Simulation summary

| Compound | Space group | Theory | Cell volume per atom [Å³ per atom] | measured |
|---|---|---|---|---|
| ScAu2Zn2Ga | P-3m1 | SevenNet-l3i5 (machine-learned potential) | 17.4 | - |
| HfTiNiSi2 | Pmc21 | MS-B86bl | 14.7 | - |
| rhombohedral CaGaBSnO6 | R3 | HSE06 | 12.1 | - |
| monoclinic ordered WSe0.5Te1.5 | Cm | rVV10 | 25.4 | - |
| MgZn4Se4S | C2 | r2SCAN | 22.7 | - |
| orthorhombic YNiAs | Cmcm | SevenNet-l3i5 (machine-learned potential) | 18.5 | - |
| monoclinic In4AlGaAs4Sb2 | C2/m | PET-OMAD-S (machine-learned potential) | 22.7 | - |
| orthorhombic ordered Cd0.8Hg0.2S0.8Te0.2 | Imm2 | HSE06 | 27.4 | - |
| triclinic SnHgS2 | P-1 | PBEsol | 23.2 | - |
| orthorhombic CsRbAuP | Ama2 | PBEsol | 31.9 | - |
| Mo2PtC | P-3m1 | r²SCAN+SOC | 12.9 | - |
| orthorhombic ZnTe | Pmmn | BEEF-vdW | 32.7 | ZnTe (F-43m): volume = 28.22 Å³/atom (diffraction) |
| Ti2VTa2C5 | Cm | MACE-MPA-0 (machine-learned potential) | 10.3 | - |
| trigonal BaMg2P2O8 | P-3 | SevenNet-0 (machine-learned potential) | 15.8 | - |
| BaAgP | P63/mmc | HSE06 | 26.2 | volume = 25.76 Å³/atom (diffraction) |
| SrLaScSnO6 | R3 | PBEsol | 13.2 | - |
| tetragonal SnPbTi2O6 | I4mm | MACE-MPA-0 (machine-learned potential) | 14.5 | - |
| tetragonal Ba4SrAu2O8 | I4/mmm | HSE06 | 17.0 | - |
| rhombohedral Ta2Nb5 | R-3m | MACE-MPA-0 (machine-learned potential) | 18.3 | - |
| hexagonal LaNi4Ga6 | P-6m2 | r2SCAN | 15.0 | - |
| orthorhombic LaNi2Ga5 | Immm | r2SCAN | 16.8 | - |
| tetragonal BaYTe2H | P4/mmm | r2SCAN | 31.4 | - |
| monoclinic ordered Sr1.5Ca0.5SCl2 | Pm | HSE06+D3(BJ) | 27.5 | - |
| Mn2Fe2Co | R-3m | vdW-DF3-opt1 | 10.1 | - |